PET-OMat-S (machine-learned potential) run on ZnFeO2 [No. 47] (remark: doubtful) finished: G_VRH = 46.73 GPa, Hill Young's modulus E_H = 126.8 GPa, maximum phonon frequency at Γ (simulation cell) = 482.2 cm⁻¹, Poisson's ratio ν_H in the Hill approximation = 0.357, longitudinal wave velocity of the polycrystalline aggregate = 5.874 km/s, shear sound speed (polycrystalline) = 2.771 km/s
SevenNet-l3i5 (machine-learned potential) run on Sc2GeSiO7 [Cm] finished: G_VRH = 59.58 GPa, Hill Young's modulus E_H = 157.5 GPa, Poisson's ratio ν_H in the Hill approximation = 0.322, longitudinal wave velocity of the polycrystalline aggregate = 7.818 km/s, shear sound speed (polycrystalline) = 4.009 km/s, Debye temperature Θ_D from the average sound velocity = 578.8 K
PET-OMat-S+D3(BJ) (machine-learned potential) run on Mo4Se5Te3 [No. 156] finished: G_VRH = 34.75 GPa, Hill Young's modulus E_H = 84.67 GPa, elastic stiffness constant C11 = 157.6 GPa, elastic stiffness constant C12 = 45.97 GPa, elastic stiffness constant C13 = 14.54 GPa, elastic stiffness constant C33 = 55.34 GPa
MACE-MPA-0+D3(BJ) (machine-learned potential) run on RbF [No. 225] finished: G_VRH = 13.52 GPa, Hill Young's modulus E_H = 34.55 GPa, elastic stiffness constant C11 = 57.46 GPa, elastic stiffness constant C12 = 10.14 GPa, elastic stiffness constant C44 = 9.13 GPa, Poisson's ratio ν_H in the Hill approximation = 0.278; vs experiment: shear modulus 12.74 GPa (rock salt, single crystal, 300 K, Hill average from single-crystal constants, ultrasonic pulse), Young's modulus 33.35 GPa (NaCl structure, polycrystal, 298 K, Voigt-Reuss-Hill average of single-crystal constants, from single-crystal elastic constants), C11 57 GPa (rock salt, single crystal), C12 14 GPa (295 K), C44 9.1 GPa (rock salt, single crystal), Poisson's ratio 0.276 (298.15 K)
PBEsol run on MgZnO2 [No. 187] finished: G_VRH = 51.90 GPa, Hill Young's modulus E_H = 139.0 GPa, elastic stiffness constant C11 = 196.0 GPa, elastic stiffness constant C12 = 138.2 GPa, elastic stiffness constant C13 = 101.1 GPa
SevenNet-l3i5 (machine-learned potential) run on Pd3Bi2Te2 [No. 166] finished: G_VRH = 23.12 GPa, Hill Young's modulus E_H = 62.84 GPa, elastic stiffness constant C11 = 98.10 GPa, elastic stiffness constant C12 = 59.93 GPa, elastic stiffness constant C13 = 55.95 GPa, elastic stiffness constant C33 = 135.8 GPa
PET-OMat-S (machine-learned potential) run on AgYSi2O6 [No. 123], at a pressure of 4 GPa finished: G_VRH = 133.1 GPa, Hill Young's modulus E_H = 337.5 GPa, elastic stiffness constant C11 = 363.8 GPa, elastic stiffness constant C12 = 171.3 GPa, elastic stiffness constant C13 = 190.2 GPa, elastic stiffness constant C33 = 347.1 GPa
EAM (force field) run on TaW3 [No. 10] finished: G_VRH = 130.5 GPa, Hill Young's modulus E_H = 338.5 GPa, Poisson's ratio ν_H in the Hill approximation = 0.297, longitudinal wave velocity of the polycrystalline aggregate = 4.920 km/s, shear sound speed (polycrystalline) = 2.644 km/s, Debye temperature Θ_D from the average sound velocity = 346.7 K
PET-MAD-S 1.6 (machine-learned potential) run on PbSi3C4 [No. 25] finished: G_VRH = 135.5 GPa, Hill Young's modulus E_H = 328.6 GPa, Poisson's ratio ν_H in the Hill approximation = 0.212, longitudinal wave velocity of the polycrystalline aggregate = 7.968 km/s, shear sound speed (polycrystalline) = 4.816 km/s, Debye temperature Θ_D from the average sound velocity = 691.2 K
MACE-MPA-0 (machine-learned potential) run on PdCoSn2 [No. 58] finished: G_VRH = 31.77 GPa, Hill Young's modulus E_H = 86.34 GPa
PET-OMAD-S (machine-learned potential) run on ScInAl2N4 [P2/m] finished: G_VRH = 140.2 GPa, Hill Young's modulus E_H = 346.5 GPa, Poisson's ratio ν_H in the Hill approximation = 0.236, longitudinal wave velocity of the polycrystalline aggregate = 8.534 km/s, shear sound speed (polycrystalline) = 5.015 km/s, Debye temperature Θ_D from the average sound velocity = 766.9 K
PET-OMat-S (machine-learned potential) run on Au2In2Bi [No. 156] finished: G_VRH = 5.37 GPa, Hill Young's modulus E_H = 15.53 GPa, elastic stiffness constant C11 = 62.10 GPa, elastic stiffness constant C12 = 47.49 GPa, elastic stiffness constant C13 = 43.42 GPa, elastic stiffness constant C33 = 45.86 GPa